Computed values

AlGeSbO6 (P42nm) / DFT (r2SCAN) / magnetic moment per atom 0.00 μB/atom
hexagonal LiBH4 (P63mc) / DFT (PBE) / volumetric mass density 0.64 g/cm3 / energy relative to competing phases 29 meV per atom / E_coh 3.13 eV atom⁻¹; vs lab value: LiBH4 (orthorhombic, Pnma): density = 0.66 g/cm³
Ag2SrTa2O7 (C2/m) / DFT (r2SCAN) / shear modulus G 57.5 GPa / modulus of elasticity 151 GPa
α-As2Te3 (C2/m) / rev-vdW-DF2 / volumetric mass density 6.15 g/cm3 / energy relative to competing phases -11 meV per atom; vs lab value: density = 6 g/cm³ (300 K)
EuLuSb (I4/mmm) / DFT (r2SCAN) / shear modulus G 27.7 GPa / modulus of elasticity 70 GPa
BaMn2Ge2 (I4/mmm) / DFT (r2SCAN) / maximum local magnetic moment 3.92 μB / magnetization 0.00 T / Fermi-level spin polarization magnitude 0.0 % / min(E_non-FM) − E_FM -92 meV per magnetic atom; vs lab value: ordered moment = 3.6 μB (for Mn, 2 K, neutron diffraction)
GeAs2Te (R3m) / r2SCAN+rVV10 / volume per atom 25.0 Å^3/atom
double perovskite Ba2MgMoO6 / DFT (r2SCAN) / E_f -2.89 eV atom⁻¹
CoNi3Zn2P2 (Pm) / DFT (r2SCAN) / bulk modulus B 148 GPa
BiBr (C2/m) / vdW-DF-cx / volumetric mass density 7.00 g/cm3 / energy relative to competing phases 33 meV per atom
Rb3RuO4 (P-1) / DFT (r2SCAN) / volumetric mass density 4.46 g/cm3 / energy relative to competing phases -41 meV per atom / E_coh 3.89 eV atom⁻¹
Ag2Pb3Se4 (R-3m) / r2SCAN+rVV10 / volumetric mass density 8.12 g/cm3 / energy relative to competing phases 17 meV per atom / E_coh 3.41 eV atom⁻¹